DFT results

Compound, Symmetry, System, Method, Remark, Result, experiment
HHgOF, "Pnma, no. 62", -, DFT (PBEsol), -, calculated direct band gap 0.438 eV, -
AlZnAsO, "Pca21, no. 29", -, HSE06 hybrid DFT, -, calculated E_gap 1.5 eV, -
InBiS3, "P21/m, no. 11", ε_biax = +0.8% in the (010) plane, HSE06 hybrid DFT, -, calculated E_gap 2.0 eV, "InBiS3 (Pnma): band gap 1.3 eV (film, 500 nm, optical absorption)"
monoclinic barium carbonate, "P21/m, no. 11", P = 8 GPa, DFT (PBEsol), -, lowest optical phonon frequency at Γ (imaginary shown as negative) 103.2 cm⁻¹; ε∞ (isotropic average) 3.522; zero-frequency electronic refractive index (directional average) 1.877, "BaCO3 (witherite, Pnma) at ambient pressure: refractive index 1.6 (powder, pigment, direction-averaged)"
RuNi2Cu, P-6m2, +0.5% biaxial strain in the (11-20) plane, r2SCAN+rVV10, -, electronic density of states near the Fermi level (within about 0.2 eV) 0.974 states/eV per atom; mean carrier speed at the Fermi energy 3.493 10⁵ m/s; E_strained − E_unstrained 0.769 meV per atom; mean in-plane stress σ∥ (positive = tensile) 2.029 GPa, -
Ga4Mg2Ca, "I4/mmm, no. 139", -, BEEF-vdW, -, V/N 21 Å3/atom, -
L10 PtV, -, -, MEAM (force field), -, V/N 14 Å3/atom, volume 14.08 Å³/atom (diffraction)
PbAg2GeCl6, "R3, no. 146", -, WC, doubtful: it includes the strain energy of another functional's geometry, formation energy per atom -0.7 eV per atom, -
Hg2Zn5S6Se, "Imm2, no. 44", -, evGW0@PBEsol, -, calculated E_gap 1.2 eV, -
Al2MoTi5C4, "P-3m1, no. 164", -, MACE-MPA-0 (machine-learned potential), -, V/N 13 Å3/atom, -
ordered Mg0.75Zn0.25O, "R-3m, no. 166", -, rigid-ion Morse (force field), -, energy relative to the Pm-3m phase -1.58 meV per atom, -
Zn4Sr2Ba2Si3Ge, "I4mm, no. 107", -, r2SCAN meta-GGA, -, formation energy per atom -0.4 eV per atom, -
SnAuIn, "I4/mmm, no. 139", -, HSE06 hybrid DFT, -, formation energy per atom 0.0 eV per atom, -
CuCoTa10, "C2/m, no. 12", -, DFT-LDA, -, net magnetic moment μ 0.0 μB/atom, -
BaAuNaTeSe, "P2, no. 3", -0.8% [010] uniaxial strain, HSE06 hybrid DFT, -, calculated E_gap 2.7 eV, -
In3Al2Sb2As3, R3m, -, SevenNet-l3i5 (machine-learned potential), -, formation energy per atom -0.2 eV per atom, -
Ba2Ag2S2Se, C2/m, +3% biaxial strain in the (001) plane, SevenNet-l3i5 (machine-learned potential), -, V/N 30 Å3/atom, -
Pt3SeS3Te2, "P3m1, no. 156", ε_biax = +1.2% in the (0001) plane, HSE06+D3(BJ), -, calculated E_gap 0.0 eV, -
TaMgN2, "R-3m, no. 166", -, PET-MAD-S 1.6 (machine-learned potential), without LO-TO splitting, highest Γ-point phonon frequency 685 cm⁻¹, -
Zn2AgHf, "Immm, no. 71", -, DFT-LDA, -, electronic density of states near the Fermi level (within about 0.4 eV) 0.408 states/eV per atom, -
ZnGePAs, "Cm, no. 8", -, r2SCAN+SOC, -, electronic density of states near the Fermi level (within about 0.4 eV) 0.069 states/eV per atom, -
Sn2HgMgAs3P, "P1, no. 1", "under biaxial strain of +2.25% in the (001) plane, other dimensions fixed", DFT (PBEsol), -, E_strained − E_unstrained 9.709 meV per atom; mean in-plane stress σ∥ (positive = tensile) 2.441 GPa, -
AlIn3PAs3, "R3m, no. 160", -, DFT (PBEsol), -, formation energy per atom -0.2 eV per atom, -
Pd3Nb, "Fmmm, no. 69", -, PBEsol+DMFT, -, largest persistent d-electron local moment in the paramagnet 0.173 μ_B; maximum equal-time d-shell moment 1.772 μ_B; mass enhancement m*/m 1.151, -